Simulation summary

When monoclinic Li4N6Sr3Ti2 (space group C2/m, monoclinic) is calculated with DFT-HSE06, the theoretical band gap Eg is 2.57 eV.
When λ-O5Ta2 is calculated with DFT-HSE06, the theoretical band gap Eg is 3.75 eV. In the lab, O5Ta2 (phase not stated) shows a band gap of 4.2 eV (300 K).
When α-BaHfO8P2 is calculated with DFT-HSE06, the theoretical band gap Eg is 6.82 eV.
When monoclinic As3LiSi6 (space group Cc, monoclinic) (start: r²SCAN) is calculated with GW (G₀W₀@r²SCAN), the theoretical band gap Eg is 1.19 eV.
When KSrCl3 (space group P3m1) is calculated with DFT-HSE06, the theoretical band gap Eg is 6.11 eV.
We ran DFT-r2SCAN on monoclinic In5S8Tl (space group Cm, monoclinic) and found that its theoretical band gap Eg is 2.12 eV.
When orthorhombic As4Ga4TeZn (space group Imm2, orthorhombic) is calculated with DFT-r2SCAN, the theoretical band gap Eg is 0.92 eV.
When Ra(ClO2)2 (space group C2/m) is calculated with GW (G₀W₀@r²SCAN), the theoretical band gap Eg is 6.05 eV.
When cubic F6LuRbZn (space group F-43m, cubic) is calculated with DFT-r2SCAN, the theoretical band gap Eg is 6.16 eV.
When double perovskite La2MgO6Pt is calculated with DFT-HSE06, the theoretical band gap Eg is 3.90 eV.
We ran DFT-r2SCAN on ReGaSi (space group P4/nmm) and found that its theoretical band gap Eg is 0.00 eV.
We ran r²SCAN+rVV10 on hexagonal Au3InO6Sc2 (space group P6_3/mcm, hexagonal) and found that its theoretical band gap Eg is 1.80 eV.
We ran DFT-HSE06 on NaTlSb2S4 (space group C2) and found that its theoretical band gap Eg is 1.04 eV.
When cubic antiperovskite AsMg3N is calculated with DD-r²SCANH with spin-orbit coupling, the theoretical band gap Eg is 2.55 eV.
We ran DFT-HSE06 on KAg3Se2 (space group C2/m) and found that its theoretical band gap Eg is 0.74 eV. Experiment gives KAg3Se2 (C2/m) a band gap of 1.0 eV (powder, UV-vis spectroscopy).
When hexagonal CdFHTe (space group P6_3, hexagonal) is calculated with DFT-HSE06, the theoretical band gap Eg is 2.12 eV.
When rhombohedral FNTh (space group R-3m, rhombohedral) is calculated with DFT-r2SCAN, the theoretical band gap Eg is 2.58 eV. Experiment gives FNTh (R-3m) a band gap of 3.0 eV (approximate experimental value).
We ran DFT-r2SCAN on tetragonal CdPbSbTa (space group P4/nmm, tetragonal) and found that its theoretical band gap Eg is 0.00 eV.
When RbCuH2 (space group C2/c) is calculated with DFT-HSE06, the theoretical band gap Eg is 2.47 eV.
When K2ZnGeSe4 (space group I-4) is calculated with DFT-HSE06, the theoretical band gap Eg is 2.66 eV.
When monoclinic CuS2Y (space group P2_1/c, monoclinic) is calculated with r²SCAN+rVV10, the theoretical band gap Eg is 1.53 eV.
When orthorhombic GaPd2Sb (space group Pmn2_1, orthorhombic) is calculated with DFT (LDA), the theoretical band gap Eg is 0.00 eV.
We ran DD-r²SCANH with spin-orbit coupling on rhombohedral Cs3Cu3P2 (space group R-3m, rhombohedral) and found that its theoretical band gap Eg is 2.15 eV.
When BiSb(PO4)2 (space group Pm) is calculated with DFT-HSE06, the theoretical band gap Eg is 5.12 eV.